First-principles data

ordered W₀.₅Mo₀.₅ (Ama2), (010) plane strained biaxially by +1.2% by DFT-PBEsol -> a 5.059 Å, b 7.022 Å, c-axis lattice parameter 7.188 Å, mass density 14.55 g/cm³, mean nearest-neighbor separation 2.583 Å, shortest Mo–neighbor distance in the first coordination shell 2.512 Å
VMo₃P₄ (Pmm2), +3% uniaxial strain parallel to [001] by DFT-PBE -> a 3.197 Å, b 6.323 Å, c-axis lattice parameter 5.743 Å, mass density 6.617 g/cm³, mean nearest-neighbor separation 2.442 Å, shortest P–neighbor distance in the first coordination shell 2.424 Å
RuO₂ (Pa-3), under 3 GPa by DFT-PBEsol -> a 4.803 Å, mass density 7.976 g/cm³, mean nearest-neighbor separation 1.967 Å [experiment: RuO2 (Pa-3) at ambient pressure: a = 4.859 Å (time-of-flight neutron powder diffraction); RuO2 (tetragonal, P42/mnm) at ambient pressure: density = 7.05 g/cm³ (298 K)]
TiGeSi (Fdd2) by DFT (LDA) -> a 4.845 Å, b 8.548 Å, c-axis lattice parameter 8.301 Å, mass density 5.742 g/cm³, mean nearest-neighbor separation 2.549 Å, shortest Ge–neighbor distance in the first coordination shell 2.553 Å
K₃FeF₆ (Fm-3m) by PBE+U -> a 8.933 Å
L12 TiCo₃ by DFT-PBEsol -> a 3.522 Å, mass density 8.542 g/cm³, mean nearest-neighbor separation 2.490 Å [experiment: a = 3.613 Å (cubic)]
HfWS₂Se₂ (P3m1), under 1 GPa by PBE+D3(BJ) -> a 3.373 Å, c-axis lattice parameter 24.47 Å, mass density 8.048 g/cm³, mean nearest-neighbor separation 2.516 Å, shortest Hf–neighbor distance in the first coordination shell 2.499 Å, longest Hf–neighbour distance in the first coordination sphere 2.643 Å
SmHfSi (I4/mmm), at 3 GPa by DFT-PBE -> a 4.153 Å, c-axis lattice parameter 15.92 Å, mass density 8.633 g/cm³, mean nearest-neighbor separation 2.907 Å, shortest Si–neighbor distance in the first coordination shell 2.814 Å, longest Si–neighbour distance in the first coordination sphere 3.188 Å
CuGaW₂O₈ (P2), (100) plane strained biaxially by +0.75% by DFT-PBEsol -> a 4.567 Å, b 5.678 Å, c-axis lattice parameter 4.975 Å, mass density 8.095 g/cm³, mean nearest-neighbor separation 1.894 Å, shortest Cu–neighbor distance in the first coordination shell 2.055 Å
tetragonal YC2 (I4/mmm) by DFT-PBEsol -> a 3.624 Å, c-axis lattice parameter 6.149 Å, mass density 4.644 g/cm³, mean nearest-neighbor separation 1.676 Å [experiment: a = 3.66, c = 6.169 Å (tetragonal, CaC2 type), density = 4.58 g/cm³ (X-ray density)]
Ga₅AlN₆ (Cm), (100) plane strained biaxially by +1.5% by DFT-PBE -> a 16.50 Å, b 3.251 Å, c-axis lattice parameter 5.289 Å, mass density 5.381 g/cm³, mean nearest-neighbor separation 1.954 Å, shortest Al–neighbor distance in the first coordination shell 1.909 Å
Ru₂CoNi (Fm-3m), under 6 GPa by DFT-PBEsol -> a 5.729 Å, mass density 11.30 g/cm³, mean nearest-neighbor separation 2.481 Å, avg. NN distance at the Ru site (8 neighbors) 2.481 Å
Sn2S2SeTe (P3m1), +0.75% biaxial strain in the (0001) plane by PBE+D3(BJ) -> a 3.821 Å, c-axis lattice parameter 12.10 Å, mass density 5.517 g/cm³, mean nearest-neighbor separation 2.712 Å, shortest Te–neighbor distance in the first coordination shell 2.926 Å, longest Te–neighbour distance in the first coordination sphere 2.926 Å
PrCr₄Ge₂ (P4₂/mnm) by DFT-PBE -> a 7.398 Å, c-axis lattice parameter 4.140 Å
InGa3Te4 (P3m1), -1.6% biaxial strain in the (0001) plane by PBE+D3(BJ) -> a 4.067 Å, c-axis lattice parameter 16.97 Å, mass density 5.701 g/cm³, mean nearest-neighbor separation 2.617 Å, shortest In–neighbor distance in the first coordination shell 2.604 Å, longest In–neighbour distance in the first coordination sphere 2.800 Å
HfSSe, free-standing 2D crystal by DFT-r2SCAN -> a 3.703 Å, b 12.81 Å, mean nearest-neighbor separation 2.578 Å, distance between the outermost atomic planes 3.283 Å, shortest Se–neighbor distance in the first coordination shell 2.657 Å, longest Se–neighbour distance in the first coordination sphere 2.677 Å
HfSe₂, free-standing 2D crystal by DFT-PBEsol -> a 3.707 Å, mean nearest-neighbor separation 2.654 Å, distance between the outermost atomic planes 3.140 Å
Hf₄ZnSn (C2/m), (001) plane strained biaxially by +3% by DFT-PBEsol -> a 10.95 Å, b 3.755 Å, c-axis lattice parameter 6.411 Å, mass density 11.89 g/cm³, mean nearest-neighbor separation 2.959 Å, shortest Sn–neighbor distance in the first coordination shell 3.000 Å
Ba2Pt5Pd5 (Cmmm), -0.75% biaxial strain in the (001) plane by DFT-PBEsol -> a 5.382 Å, b 9.384 Å, c-axis lattice parameter 8.799 Å, mass density 13.32 g/cm³, mean nearest-neighbor separation 2.764 Å, shortest Pd–neighbor distance in the first coordination shell 2.691 Å
Si₂GeO₆ (C2) by DFT-r2SCAN -> a 8.650 Å, b 4.903 Å, c-axis lattice parameter 5.496 Å, mass density 3.203 g/cm³, mean nearest-neighbor separation 1.631 Å, β angle of the conventional unit cell 90.58 deg
ZrOS (I-4m2) by DFT-PBEsol -> a 4.747 Å, c-axis lattice parameter 9.960 Å, mass density 4.122 g/cm³, mean nearest-neighbor separation 2.243 Å [experiment: ZrOS (cubic, P213): density = 4.87 g/cm³]
Pb₃CoRhO₆ (C2/c) by PBE+U -> a 8.751 Å, b 9.773 Å, c-axis lattice parameter 7.691 Å, β angle of the conventional unit cell 93.50 deg
CdAs₂ (I4₁22), (001) plane strained biaxially by +2% by DFT-PBEsol -> a 8.103 Å, c-axis lattice parameter 4.590 Å, mass density 5.781 g/cm³, mean nearest-neighbor separation 2.537 Å, shortest Cd–neighbor distance in the first coordination shell 2.703 Å, longest Cd–neighbour distance in the first coordination sphere 2.703 Å [experiment: unstrained CdAs2 (I4122): a = 7.954, c = 4.678 Å, density = 5.8 g/cm³ (directly measured)]
CuFeCoAu (Pmm2), +0.8% biaxial strain in the (001) plane by DFT-PBE -> a 3.007 Å, b 3.050 Å, c-axis lattice parameter 5.869 Å, mass density 11.58 g/cm³, mean nearest-neighbor separation 2.531 Å, shortest Au–neighbor distance in the first coordination shell 2.677 Å